cubic Au3Ge (space group Fm-3m, No. 225), at 5 GPa
functional: DFT (LDA)
remark: doubtful: the result may owe much to the strain of another method's geometry
density of states within about 0.2 eV of the Fermi energy: 0.187 states/eV per atom
average Fermi velocity: 11.66 10⁵ m/s

Hf5CN4 (space group R-3m), -2.4% biaxial strain in the (0001) plane
functional: DFT (PBEsol)
density of states within about 0.2 eV of the Fermi energy: 0.261 states/eV per atom
energy difference ΔE with respect to the unstrained lattice: 21.83 meV per atom
mean in-plane stress (negative in compression): -12.98 GPa

orthorhombic W2NiPt (space group Pmm2, No. 25)
functional: DFT (PBEsol)
density of states within about 0.2 eV of the Fermi energy: 0.705 states/eV per atom
average Fermi velocity: 3.724 10⁵ m/s

tetragonal GeBiInTe4 (space group I-4m2, No. 119), at 8 GPa
functional: DFT (PBEsol)
remark: doubtful
density of states within about 0.2 eV of the Fermi energy: 0.269 states/eV per atom

tetragonal AgZn (space group P4/mmm, No. 123)
functional: DFT (PBE)
density of states within about 0.2 eV of the Fermi energy: 0.251 states/eV per atom

rhombohedral MgSiPAs (space group R3m, No. 160), +1.5% biaxial strain in the (0001) plane
functional: DFT (PBEsol)
density of states within about 0.2 eV of the Fermi energy: 0.362 states/eV per atom
average Fermi velocity: 3.194 10⁵ m/s
energy difference ΔE with respect to the unstrained lattice: 2.875 meV per atom
mean in-plane stress (negative in compression): 1.351 GPa

monoclinic PtAgCu4 (space group Pm, No. 6), on the lattice of NiAgCu4
functional: DFT (PBEsol)
density of states within about 0.2 eV of the Fermi energy: 0.305 states/eV per atom

monoclinic HfWMo2N4 (space group P2/m, No. 10), +0.5% biaxial strain in the (100) plane
functional: vdW-DF-cx
density of states within about 0.2 eV of the Fermi energy: 0.444 states/eV per atom

trigonal CoIr3Ni2Si3 (space group P3m1, No. 156)
functional: vdW-DF-C09
density of states within about 0.2 eV of the Fermi energy: 0.930 states/eV per atom
spin polarization around the Fermi energy: -16.33 %
maximum site-projected spin moment: 1.803 μ_B

monoclinic Fe2CoNi (space group P2/m, No. 10), -2.4% biaxial strain in the (100) plane
functional: AM05
density of states within about 0.2 eV of the Fermi energy: 1.019 states/eV per atom
spin polarization around the Fermi energy: -67.44 %
maximum site-projected spin moment: 2.567 μ_B

alpha-Sr2CrO4
functional: SCAN
density of states within about 0.2 eV of the Fermi energy: 0.406 states/eV per atom
spin polarization around the Fermi energy: 100 %
maximum site-projected spin moment: 1.967 μ_B

Au (space group Fm-3m)
functional: DFT (PBEsol)
density of states within about 0.2 eV of the Fermi energy: 0.285 states/eV per atom
average Fermi velocity: 13.37 10⁵ m/s
Hill shear modulus: 25.76 GPa
modulus of elasticity (Hill average): 73.68 GPa
elastic modulus C11: 194.5 GPa
elastic modulus C12: 166.1 GPa
lab value: shear modulus 27.5 GPa, Young's modulus 74.5 GPa (polycrystal, cast), C11 192.3 GPa (single crystal, 300 K, adiabatic), C12 169.7 GPa (single crystal, 0 K)

NbS2, atomically thin sheet, +3% uniaxial strain in its plane, at right angles to a shortest lattice vector
functional: DFT (LDA)
density of states within about 0.2 eV of the Fermi energy: 0.890 states/eV per atom

Cu2AuIn2 (space group P3m1)
functional: DFT (r2SCAN)
density of states within about 0.2 eV of the Fermi energy: 0.244 states/eV per atom

hexagonal HfMoN2 (space group P-6m2, No. 187), +1.6% biaxial strain in the (10-10) plane
functional: DFT (LDA)
density of states within about 0.2 eV of the Fermi energy: 0.271 states/eV per atom
average Fermi velocity: 2.581 10⁵ m/s

hexagonal TiMoN2 (space group P-6m2, No. 187)
functional: DFT (r2SCAN)
density of states within about 0.2 eV of the Fermi energy: 0.272 states/eV per atom
average Fermi velocity: 2.218 10⁵ m/s

tetragonal HfZr2N3 (space group I4/mmm, No. 139)
functional: optB86b-vdW
density of states within about 0.2 eV of the Fermi energy: 0.312 states/eV per atom

tetragonal Ba2HfRuO6 (space group P4/mmm, No. 123), +1.6% biaxial strain in the (001) plane
functional: LAK
remark: not the ground state
density of states within about 0.2 eV of the Fermi energy: 0.248 states/eV per atom
spin polarization around the Fermi energy: -74.52 %
maximum site-projected spin moment: 1.601 μ_B

rhombohedral VNbCSi (space group R3m, No. 160), on the lattice of TaNbCSi
functional: DFT (r2SCAN)
density of states within about 0.2 eV of the Fermi energy: 0.858 states/eV per atom
average Fermi velocity: 3.565 10⁵ m/s

hexagonal TaMoSe2Te2 (space group P-6m2, No. 187)
functional: optB88-vdW
density of states within about 0.2 eV of the Fermi energy: 0.579 states/eV per atom

hcp Co
functional: DFT (PBE)
remark: doubtful
density of states within about 0.2 eV of the Fermi energy: 0.869 states/eV per atom
spin polarization around the Fermi energy: -66.27 %

OsSi (space group P63/mmc), started as wurtzite
functional: DFT (LDA)
remark: doubtful
density of states within about 0.2 eV of the Fermi energy: 0.429 states/eV per atom

dhcp Fe (space group P63/mmc, No. 194)
functional: DFT (PBEsol)
remark: doubtful
density of states within about 0.2 eV of the Fermi energy: 1.637 states/eV per atom
average Fermi velocity: 2.653 10⁵ m/s

hexagonal YSbTe4 (space group P-6m2, No. 187), at 4.5 GPa
functional: DFT (PBE)
density of states within about 0.2 eV of the Fermi energy: 0.610 states/eV per atom